DFT results

AsCdCl2GeInSe (P-3m1, no. 164); HSE; computed band-gap energy 1.75 eV
As2S3 (P63, no. 173), temperature: 600, bands: hse06, carriers: electrons, doping: 21; phonons at Γ and the response to a field (r2SCAN+rVV10); static relative permittivity supplied to AMSET 8.2; effective PO phonon energy ħω_PO 33 meV
CoAg3 (P4/nmm); r²SCAN; formation enthalpy 0.02 eV per atom
CaCu2O2 (I41/amd); r2SCAN+U (remark: with a line 96% as strong at 604 cm⁻¹); wavenumber of the most intense infrared absorption band 130 1/cm
AlGaN2 (Pmc21, no. 26); r²SCAN; K0 204 GPa
AuBa2P (Fm-3m, no. 225), temperature: 300; Boltzmann equation in r2SCAN+rVV10; κl,avg (300 K, phonon BTE, r2SCAN) 1.27 W m-1 K-1; lowest principal lattice thermal conductivity at room temperature from the phonon Boltzmann equation with r2SCAN force constants 1.27 W m-1 K-1; κph anisotropy ratio (max/min, 300 K, r2SCAN-BTE) 1.00; average phonon linewidth-to-frequency ratio at room temperature from the Boltzmann transport equation with r2SCAN 3.49 %; ratio of coherence conductivity κc to total lattice thermal conductivity κL at room temperature (BTE with the r2SCAN functional) 7.76 %
MnAg2 (Immm), double counting: following, bands: r2scan, kelvin: 600; r2SCAN+DMFT at 600 K, paramagnetic, with an assumed rate for phonons; electrical resistivity ρ of the paramagnetic phase at 600 K from DMFT 35 micro-ohm cm; paramagnetic DMFT Seebeck coefficient at 600 K 16 μV K⁻¹
AgGaSTe (Pna21, no. 33), temperature: 300; r²SCAN; lattice contribution to the c-axis thermal conductivity at room temperature from Boltzmann transport theory at the r2SCAN level 0.88 W m-1 K-1
Al2Si2O7 (Pmn21); Boltzmann equation in r2SCAN; ratio of coherence conductivity κc to total lattice thermal conductivity κL at room temperature (BTE with the r2SCAN functional) 7.44 %; κph anisotropy ratio (max/min, 300 K, r2SCAN-BTE) 2.03; κ_lat along the lowest-conductivity axis (T = 300 K, r²SCAN) 3.10 W m-1 K-1; average phonon linewidth-to-frequency ratio at room temperature from the Boltzmann transport equation with r2SCAN 1.47 %; κl,avg (300 K, phonon BTE, r2SCAN) 5.16 W m-1 K-1
PbNiO3 (R-3); r2SCAN+U; net magnetization 0.00 Bohr magnetons per atom
AsIrRh (F-43m, no. 216), spin-orbit: if heavy; the Boltzmann equation for a metal (r2SCAN, scaled by Ziman's formula, with PBEsol's spin-orbit correction); r2SCAN Ziman electron-phonon resistivity at 77 K, SOC-corrected where applicable 0.83 micro-ohm cm
Mg2O6SbTl (R3, no. 146), gap: HSE06; the Bethe-Salpeter equation (on r2SCAN's bands); BSE-calculated electron–hole binding energy of the lowest-lying spin-singlet exciton 0.300 eV; splitting between the lowest singlet and the lowest bright exciton 0.000 meV; offset above S1 of the lowest singlet exciton that is not optically dark 0.000 meV
IrSeSi (P21/c, no. 14); HSE; computed band-gap energy 1.64 eV
As3In2IrSr2 (P-6m2, no. 187); r2SCAN with spin-orbit coupling; r2SCAN average energy separation of spin-split bands at the Fermi level 133 meV
Cs2LiO4Ta (Cmc21, no. 36), temperature: 300; Boltzmann equation in r2SCAN; average phonon linewidth-to-frequency ratio at room temperature from the Boltzmann transport equation with r2SCAN 15.10 %
AuHg2 (100) surface (I4/mcm, no. 140); r²SCAN (remark: perhaps lowered by a distortion); γ_surf 0.41 J m⁻²
Al3Ge2As3 (R3m); r²SCAN; crystal density 4.07 g/cm³; energy above the convex hull of competing phases 40 meV per atom; cohesive energy (E_coh) 3.82 eV per atom
AsRuTe (P21/c, no. 14); r²SCAN; formation enthalpy -0.47 eV per atom
BBe2CuS4 (I-42m, no. 121), temperature: 300; Boltzmann equation in PET-MAD, on a structure that the potential relaxed and DFT didn't; average lattice thermal conductivity at room temperature from the Boltzmann transport equation with a machine-learned potential 18.83 W m-1 K-1; BTE-calculated κ_latt in the direction of easiest heat flow at room temperature (ML interatomic potential) 18.92 W m-1 K-1; κL along the lowest-κ direction at room temperature (MLIP, BTE) 18.66 W m-1 K-1; highest-to-lowest directional ratio of lattice thermal conductivity κl at room temperature obtained by solving the BTE with a machine learning potential (MLP) 1.01; direction-averaged LTC in the isotopically pure limit at room temperature (MLP-based phonon BTE) 19.22 W m-1 K-1; average phonon linewidth-to-frequency ratio at room temperature from the Boltzmann transport equation with a machine-learned interatomic potential 0.88 %
Ga2MgN2 (01-12) surface (P3m1, no. 156); r²SCAN; γ_surf 1.21 J m⁻²
ZnIn2SnP4 (I-4), temperature: 300; r2SCAN+rVV10; lattice thermal conductivity along the most conductive direction at room temperature (BTE, r2SCAN) 41.31 W m-1 K-1; r2SCAN-BTE orientationally averaged lattice thermal conductivity at room temperature in the isotopically pure limit 42.79 W m-1 K-1; four-phonon scattering fraction for heat-carrying modes at room temperature from the Boltzmann transport equation with r2SCAN 21.4 %; phonon mean-free-path at a normalised accumulated thermal conductivity of 0.5 at room temperature (Peierls–Boltzmann equation, r²SCAN) 503.2 nm; phononic thermal conductivity κph parallel to the crystallographic a axis at room temperature from the BTE at the r2SCAN level 41.31 W m-1 K-1; lattice thermal conductivity along the b axis at room temperature (BTE, r2SCAN) 41.31 W m-1 K-1
Cu5Rb3Se5 (C2221, no. 20); GGA-PBEsol; shear modulus 12 GPa; E 31 GPa
Ba4Ge4O11 (Pmc21, no. 26); r²SCAN; net magnetization 0.00 Bohr magnetons per atom
As2BaO6 (P-31m, no. 162), temperature: 300; r²SCAN; lattice contribution to the c-axis thermal conductivity at room temperature from Boltzmann transport theory at the r2SCAN level 5.33 W m-1 K-1
CdCs2GeO4 (Pca21, no. 29); HSE; computed band-gap energy 4.21 eV
CN2Sr (Pnnm, no. 58); r2SCAN+rVV10; net magnetization 0.00 Bohr magnetons per atom
Bi2FeGaO6 (Pc, no. 7); r2SCAN+U; formation enthalpy -1.63 eV per atom
IrLaNdO6Rh (Cm, no. 8); HSE (remark: 4f levels left out); computed direct gap Eg^dir 1.94 eV
AlCaSi (Pnma, no. 62); r2SCAN, from the optical spectrum; intraband plasma frequency 3.74 eV
AsBiCdSr2 (Cmc21, no. 36); G0W0@r2SCAN (with r2SCAN's spin-orbit coupling added); computed Eg^dir (G0W0+SOC) 0.65 eV; computed direct QP gap minus fundamental QP gap (G_0W_0, SOC included) 0.00 eV
Ag3Mn (Cmmm, no. 65); GGA-PBEsol; electron-phonon resistivity at room temperature along the direction of highest conductivity 11.80 micro-ohm cm; magnitude of the mean spin polarization P of the phonon-limited conductivity 0.00 %; maximum spin polarization of the phonon-limited current over all directions 0.00 %
YAG (Al5O12Y3); r²SCAN; shear modulus 113 GPa; E 283 GPa [experimental value: shear modulus = 114 GPa (single crystal, 295 K, from measured single-crystal elastic constants), Young's modulus = 290 GPa (garnet, ceramic, slight Al excess, contains alumina inclusions)]